Calculations on the (111) surface of TmPt3 (Pm-3m) with RPBE yield an adsorption energy of O by RPBE of 0.52 eV, an adsorption energy of CO by RPBE of -1.62 eV and an adsorption energy of O less that of CO by RPBE of 2.14 eV.
With r2SCAN+rVV10, we obtain for TaOF3 (Cmcm) a calculated band gap of 3.78 eV.
Calculations on CuGaO2, doped with 10^20.7 cm⁻³ Mg and 10^17.4 cm⁻³ Ag, grown at 1100 °C with anion share 0.6 and copper share 1 and 10^−0.5 bar of hydrogen with our DFT code (r2SCAN) (remark: hydrogen from H2 or its compound with the anion, whichever gives it the lower chemical potential; a lower limit) yield a log10 of the solubility per cm³ of 21.50.
With VASP (PBE), we obtain for a 2:1 CN:As mixed monolayer on the carbon face of cubic (3C) SiC(111) strained by −3% (remark: counted from the hydrogen-terminated face) an added surface stress of -6.50 N/m.
Calculations on CsInZr2O6 (Immm, #71) with r2SCAN+rVV10 yield a magnetic moment of 0.00 μB per atom.
Calculations on cadmium phosphate (R-3m, #166) with r²SCAN yield a magnetic moment of 0.00 μB per atom.
With r2SCAN+rVV10, we obtain for the (103) face of LaNi2Si2 (I4/mmm, #139) (spin polarization neglected) a surface energy of 1.48 J/m².
With r²SCAN, we obtain for the (111) face of sodium hexafluoroscandate (Fm-3m, #225) an ionization energy of 7.66 eV.
With r2SCAN+rVV10, we obtain for defect chalcopyrite magnesium gallium selenide a volume of 25.1 Å³ per atom.
Calculations on Co2Ni3Ga4 (P-31m, #162) with r²SCAN yield a magnetic moment of 0.03 μB per atom.
Calculations on BaLaCu3 (R-3m, #166) with r²SCAN yield a calculated band gap of 0.00 eV.
With HSE06, we obtain for Zn3WN4 (Pmn21) a calculated band gap of 3.85 eV. In the lab, it shows a band gap of 4.0 eV (powder, diffuse reflectance).